Simulation summary

Calculations on the W-Ag compound W5Ag (#65) (+2% equibiaxial strain in (001)) with MACE-MPA-0 (machine-learned potential) yield a mean atomic volume of 16.7 Å³ per atom. Calculations on β-NaS (#194) (+3% (0001) biaxial strain, out-of-plane dimension fixed) with PBEsol yield a strain-induced change in total energy of 7.563 meV per atom and a mean in-plane stress σ∥ (positive = tensile) of 2.098 GPa. With mBEEF, we obtain for the Sr-Mg compound SrMg5 (#191) (lattice fixed to that of SrIn5) a density of electronic states g(E) within roughly 0.2 eV on either side of the Fermi level of 0.488 states/eV per atom. Calculations on Au3PSe4 (#31) with PBEsol yield a lowest ω_opt(Γ) (< 0 if imaginary) of 13.09 cm⁻¹. With PBEsol, we obtain for MgIn2Se4 (magnesium indium selenide) (#121) a lowest ω_opt(Γ) (< 0 if imaginary) of 62.53 cm⁻¹. With MACE-MPA-0 (machine-learned potential), we obtain for the Fe-Ni compound FeNi5 (#10) a mean atomic volume of 11.1 Å³ per atom. Calculations on SiC2As4 (#224) with N12-SX yield a computed band-gap energy of 0.00 eV. With LDA, we obtain for Zr4CuPdAs6 (zirconium copper palladium arsenide) (#121) (remark: doubtful: it includes the strain energy of another functional's geometry) a formation energy from the elements of -0.82 eV atom⁻¹. With HSE06@PBE, we obtain for SrZn2P2 (P-3m1) (at 6 GPa) a computed lowest direct band-gap energy E_dir of 1.989 eV. When SrZn2P2 (P-3m1) at ambient pressure is measured, the smallest direct gap is 1.89 eV (powder, diffuse reflectance). With r2SCAN, we obtain for Zn4SSe3 (P-4m2) a formation energy from the elements of -0.88 eV atom⁻¹. Calculations on Ru2GeZn (#123) with PBEsol yield a computed band-gap energy of 0.00 eV. With PET-MAD-S 1.6 (machine-learned potential), we obtain for Ti2TaGe6 (titanium tantalum germanide) (#21) a formation energy from the elements of -0.33 eV atom⁻¹. With optB88-vdW, we obtain for Sn2Se (P63/mmc) a lowest ω_opt(Γ) (< 0 if imaginary) of -57.33 cm⁻¹. With HSE06, we obtain for La2ScZrP4 (lanthanum scandium zirconium phosphide) (#10) (remark: doubtful: it includes the strain energy of another functional's geometry) a formation energy from the elements of -1.68 eV atom⁻¹. With r²SCAN+D3(BJ), we obtain for the Pd-Au-Zn compound PdAu2Zn2 (#166) (-1.5% equibiaxial strain in (0001)) a density of electronic states g(E) within roughly 0.2 eV on either side of the Fermi level of 0.202 states/eV per atom, a strain-induced change in total energy of 5.904 meV per atom and a mean in-plane stress σ∥ (positive = tensile) of -4.073 GPa. With PET-MAD-S 1.6 (machine-learned potential), we obtain for Sn9Si (tin silicide) (#160) (+3% equibiaxial strain in (0001)) a lowest ω_opt(Γ) (< 0 if imaginary) of 26.96 cm⁻¹.